Simulation summary

Crystal	Symmetry	Functional	Remark	Result	expt.
Cs2CdSn3Se8	#19	r²SCAN+D3	-	cell length a 7.980 Å; cell length b 12.746 Å; unit cell dimension c 18.593 Å	a = 7.934, b = 12.734, c = 18.539 Å (293 K, diffraction, on the paper's own axes)
scheelite-type SrMoO4	I41/a	DFT-r2SCAN	-	cell length a 5.411 Å; unit cell dimension c 11.987 Å	a = 5.36, c = 11.94 Å (scheelite)
cubic hafnium(IV) nitride	-	r²SCAN+rVV10	-	cell length a 6.686 Å	a = 6.702 Å (powder)
Fe2MnGa	#225	AM05	-	cell length a 5.603 Å	-
β-PbO2	P42/mnm	r²SCAN+D3	-	cell length a 4.966 Å; unit cell dimension c 3.402 Å	a = 4.95 Å
rhombohedral sulfur	-	revPBE	it relaxed far from the starting structure	cell length a 12.929 Å; unit cell dimension c 7.658 Å	a = 10.9, c = 4.27 Å (rhombohedral)
Sr2CaWO6	P21/c	r²SCAN+rVV10	-	cell length a 5.744 Å; cell length b 5.851 Å; unit cell dimension c 9.994 Å; β 125.24 °	a = 5.77, b = 5.854 Å (powder X-ray diffraction, on the paper's own axes)
CeIr2	Fd-3m	DFT-HSE06	-	cell length a 7.632 Å	a = 7.581 Å (single crystal, single-crystal X-ray diffraction)
Na2ZnGe2Se6	#140	DFT-r2SCAN	-	cell length a 7.853 Å; unit cell dimension c 18.868 Å	a = 7.757, c = 18.734 Å (293 K, diffraction)
NaBaP3O9	#19	SCAN	-	cell length a 5.745 Å; cell length b 11.047 Å; unit cell dimension c 12.281 Å	a = 5.785, b = 11.055, c = 12.278 Å (diffraction, on the paper's own axes)
2-MnP4	P-1	PBE+D3	-	cell length a 5.059 Å; cell length b 5.765 Å; unit cell dimension c 5.807 Å; angle between the b and c axes 107.41 °; β 115.91 °; lattice angle γ 93.88 °	a = 5.861, b = 5.104, c = 5.836 Å (diffraction, on the paper's own axes)
graphite (carbon)	#194	revTPSS	it relaxed far from the starting structure	cell length a 2.464 Å; unit cell dimension c 30.137 Å	a = 2.46, c = 6.708 Å (2H graphite)